DFT results

[vdW-DF2] Zn3MoN4 (Pmn21), O substituting for N (site 2 of 3), 1 in 16: calculated largest gap near EF = 1.956 eV, calculated energy gap between occupied and unoccupied states = 0.000 eV
[HSEsol] molybdenum oxytetrachloride (No. 79): calculated largest gap near EF = 2.199 eV, calculated energy gap between occupied and unoccupied states = 2.199 eV
[TASK] Al2Ga2As3Sb (No. 35), V_As^{×} (site 1 of 2), 32 atoms/cell: calculated largest gap near EF = 0.976 eV, calculated energy gap between occupied and unoccupied states = 0.000 eV
[HSE] β-molybdenum disilicide (No. 180), Pb_Si, 1-in-18 replacement: calculated largest gap near EF = 0.417 eV, calculated energy gap between occupied and unoccupied states = 0.417 eV
[GW (G0W0@r²SCAN)] NbRb3Se3Te (No. 160), Te_Se^{×}, 32 atoms/cell: calculated largest gap near EF = 3.236 eV, calculated energy gap between occupied and unoccupied states = 3.236 eV
[HSE] GeSi5 (No. 187), Ga_Si (site 2 of 5), 1-in-40 replacement (remark: doubtful): calculated largest gap near EF = 0.585 eV, M_tot per cell = 0.000 Bohr magnetons, maximum local spin moment = 0.000 Bohr magnetons
[HSE] AlIn2Sc3N6 (No. 38), Pb_In (site 2 of 2), Pb doping level: 12.5%: calculated largest gap near EF = 1.963 eV, calculated energy gap between occupied and unoccupied states = 0.000 eV
[HSE] Cd5Zn3S7Se (P3m1), neutral S vacancy (site 6 of 7), 48-atom cell: calculated largest gap near EF = 1.688 eV, calculated energy gap between occupied and unoccupied states = 1.688 eV
[HISS] magnesium metasilicate post-perovskite (No. 63), Rh_Mg, 1-in-12 replacement: calculated largest gap near EF = 4.192 eV, calculated energy gap between occupied and unoccupied states = 4.192 eV, M_tot per cell = 1 Bohr magnetons, maximum local spin moment = 0.726 Bohr magnetons; vs observed: undoped MgSiO3 (enstatite, Pbca): band gap 8.8 eV (300 K, normal-incidence specular reflectance)
[DD-r²SCANH] smirnite (Bi2TeO5): calculated largest gap near EF = 3.756 eV, calculated energy gap between occupied and unoccupied states = 3.756 eV; vs observed: band gap 3.21 eV
[LDA] Sn5Cd4GeO16 (No. 2), Sn_i^{×}, 26 atoms/cell: calculated largest gap near EF = 0.564 eV, calculated energy gap between occupied and unoccupied states = 0.564 eV
[GGA-PBEsol] KCsS (No. 129), V_Cs^{×}, 24 atoms/cell (remark: doubtful: the moment doesn't fit the electron count, so bands are partly filled on this k-mesh): calculated largest gap near EF = 2.485 eV, calculated energy gap between occupied and unoccupied states = 0.000 eV